Computed values

HfO8Ti3 [Immm, no. 71], +3.6% biaxial strain in the (001) plane; GFN1-xTB (tight binding); effective mass of electrons 1.51 mₑ
α-cristobalite-like carbon dioxide, -1.2% biaxial strain in the (001) plane; LDA; effective mass of electrons 0.88 mₑ
CdMgO3Zn [P3m1, no. 156], +1.5% uniaxial strain along [1-100]; WC; effective mass of electrons 0.19 mₑ
Al2N4ScY [Cm, no. 8]; PBE; effective mass of electrons 0.38 mₑ
MoS4W [P-6m2, no. 187]; rev-vdW-DF2; effective mass of electrons 0.58 mₑ
Mo4SSe7 [P3m1, no. 156]; GFN1-xTB (tight binding) (remark: doubtful: it relaxed to a cell whose proportions differ from the given one's by over 8%); effective mass of electrons 0.89 mₑ
MgO2Zn [P3m1, no. 156], -1% biaxial strain in the (10-10) plane; PBEsol; effective mass of electrons 0.24 mₑ
LuO3Sc [P2_1/m, no. 11]; PBEsol; effective mass of electrons 1.16 mₑ
C3GeO8 [C2, no. 5], +2% uniaxial strain along [100]; r2SCAN; effective mass of electrons 0.87 mₑ
GeO6Si2 [C222, no. 21], +1% biaxial strain in the (100) plane; PBEsol; effective mass of electrons 0.54 mₑ
Ba2NbO6Sc [Amm2, no. 38], on the lattice of ScPb2NbO6; PBE (remark: doubtful); effective mass of electrons 1.72 mₑ
SrZrO3 (strontium zirconate) [P6_3/mmc, no. 194]; r2SCAN; effective mass of electrons 0.66 mₑ
Mg4HfSnO8 [P2/m]; LDA+U; effective mass of electrons 0.39 mₑ
spinel CdAl2O4 [Fd-3m], -1.6% uniaxial strain along [001]; LDA; effective mass of electrons 0.31 mₑ
GaIn3Se4 [P3m1, no. 156], +1% uniaxial strain along [0001], other dimensions held; PBE+D3; effective mass of electrons 0.08 mₑ
ZnGeN2 [P21/c], +2% uniaxial strain along [100], other dimensions held; LDA; effective mass of electrons 0.21 mₑ
W4S3Se4Te [Cm], -1.6% uniaxial strain along [010]; GFN1-xTB (tight binding) (remark: doubtful); effective mass of electrons 0.57 mₑ
HfS8SnZr2 [I-4, no. 82]; PBEsol; effective mass of electrons 0.50 mₑ
Al3InO6 [Cm, no. 8]; PBE+D3(BJ); effective mass of electrons 0.34 mₑ
TiSiO4 [C2]; PBEsol; effective mass of electrons 2.54 mₑ
GaAlP2 [P3m1], -0.5% uniaxial strain along [0001]; PBE+D3(BJ); effective mass of electrons 0.29 mₑ
N2NbTa [C2, no. 5]; PBE (remark: doubtful); effective mass of electrons 0.48 mₑ
K2CuAs [Cmcm], at 3 GPa; PBE; effective mass of electrons 0.37 mₑ
CsCu3S2 [P-3m1, no. 164], -3% uniaxial strain along [1-100]; WC (remark: doubtful); effective mass of electrons 0.47 mₑ
HfO4Sn [Cmmm, no. 65], +2% uniaxial strain along [010]; rSCAN; effective mass of electrons 0.36 mₑ
InN3Sc2 [C2/m, no. 12], -1.6% biaxial strain in the (001) plane; LDA; effective mass of electrons 0.38 mₑ
O8Si3Ti [Immm, no. 71]; PBEsol; effective mass of electrons 1.47 mₑ
CsLiO [P6_3/mmc, no. 194]; LDA; effective mass of electrons 0.46 mₑ
Hf2O8TiZr [I-42m, no. 121]; r2SCAN; effective mass of electrons 2.76 mₑ
WZ indium phosphide, -1% biaxial strain in the (11-20) plane; mBJ; effective mass of electrons 0.13 mₑ [lab value: InP (P63mc): electron mass = 0.078 m_e (nanostructure, along c, magneto-photoluminescence up to 29 T)]
AlO6Sc3 [R3, no. 146]; PBE; effective mass of electrons 2.46 mₑ
BaO6PbSn2 [P4/mmm, no. 123], on the lattice of BaPbTi2O6; MS2; effective mass of electrons 0.31 mₑ